Calculated properties

| Formula | Symmetry | Method | Result | lab value |
|---|---|---|---|---|
| Cu3Mn2F12·12H2O | P-1 | r2SCAN+U | average volume per atom 8.6 Å3/atom | volume = 8.80 Å³/atom (diffraction) |
| Sr2MgPt4Zn3 | P-4m2 | r2SCAN meta-GGA | bulk modulus K 94 GPa | - |
| CaScPt2Zn | I-4m2 | r2SCAN meta-GGA | absolute value of eQV_zz/h at the scandium nucleus 6.52 MHz; highest Sc NQR frequency 1.40 MHz; electric field gradient Vzz at Zn 0.12 ×10²¹ V/m²; Zn-site field-gradient asymmetry parameter 0.00; absolute value of eQV_zz/h at the zinc nucleus 0.343 MHz; highest Zn NQR frequency 0.103 MHz | - |
| SrScPd2 | P4/mmm | r2SCAN meta-GGA | mean Bader effective charge QB of Sr 1.25 e; mean Bader effective charge QB of Sc 1.61 e; mean Bader effective charge QB of Pd -1.43 e | - |
| Na2MgI2Br2 | Cmmm | r2SCAN+rVV10 | mean Bader effective charge QB of Na 0.87 e; mean Bader effective charge QB of Mg 1.69 e; mean Bader effective charge QB of I -0.84 e; mean Bader effective charge QB of Br -0.88 e | - |
| Ba2TiAs2 | Ibam | r2SCAN+rVV10 | largest on-site spin moment (sphere-integrated) 0.56 μ_B | - |
| Fe3NiSb4 | P2/m | r2SCAN meta-GGA | bulk modulus K 82 GPa | - |
| KLuBeS3 | Cmcm | r2SCAN meta-GGA | average QTAIM atomic volume of K 21.3 Å³; average QTAIM atomic volume of Lu 13.3 Å³; average QTAIM atomic volume of Be 2.2 Å³; average QTAIM atomic volume of S 33.0 Å³ | - |
| Ca2Zn | I4/mmm | r2SCAN meta-GGA | bulk modulus K 27 GPa | - |
| Ca2Au3ZnSn4 | P-4m2 | r2SCAN meta-GGA | average QTAIM atomic volume of Ca 15.6 Å³; average QTAIM atomic volume of Au 28.9 Å³; average QTAIM atomic volume of Zn 17.6 Å³; average QTAIM atomic volume of Sn 25.2 Å³ | - |
| ZnPt2RhO6 | Cmmm | r2SCAN meta-GGA | C44 25.6 GPa; C55 70.0 GPa; C66 119 GPa | - |
| NbVAu | Cm | r2SCAN meta-GGA | 4d orbital population per Nb atom (occupied states) 4.4; band center ε_4d − EF of occupied Nb states -2.07 eV; 3d orbital population per V atom (occupied states) 3.9; band center ε_3d − EF of occupied V states -1.47 eV; 5d orbital population per Au atom (occupied states) 9.5; band center ε_5d − EF of occupied Au states -5.49 eV | - |